DFT results

formula & space group & measured & method & result \\
\hline
MoFe$_{2}$B$_{4}$ & Immm & - & r²SCAN & L* (CIELAB colour) 78; a* coordinate in CIELAB color space 0.00; b* (CIELAB color) 2; chroma (C*$_{ab}$) 2 \\
SrCu$_{3}$S$_{3}$ & R$\bar{3}$ & - & r²SCAN & real part of the relative permittivity at 633 nm 4.6; dielectric loss factor ε″ at 633 nm wavelength 0.99 \\
Ti2O & Cmcm & - & r²SCAN & reflectance dip wavelength 400 nm; R at the reflectance dip 50 % \\
Y3MgIn3Te8 & R-3m & - & r²SCAN+rVV10 & L* (CIELAB colour) 65; a* coordinate in CIELAB color space 0.00; b* (CIELAB color) -6; chroma (C*$_{ab}$) 6 \\
CaY$_{3}$Si$_{8}$ & P$\bar{4}$m2 & - & r²SCAN & G 34.3 GPa; modulus of elasticity in tension 90.4 GPa; Poisson's ratio ν 0.32; crystallographic density D$_{x}$ 3.74 g/cc; bulk modulus −V(∂P/∂V) 75.5 GPa; universal elastic anisotropy index 0.70 \\
C$_{20}$H$_{10}$F$_{8}$O$_{4}$ & P$\bar{1}$ & volume 11.25 Å³/atom (203 K, diffraction) & r²SCAN+rVV10 & cell volume per atom 10 Å³ per atom \\
CaInSnBi & Pmmm & - & r²SCAN+rVV10 & density of states at the Fermi level with spin-orbit coupling 0.46 per eV per atom \\
Mg$_{6}$Sn$_{5}$Bi & Immm & - & r²SCAN & real part of the relative permittivity at 633 nm -7.2; dielectric loss factor ε″ at 633 nm wavelength 11 \\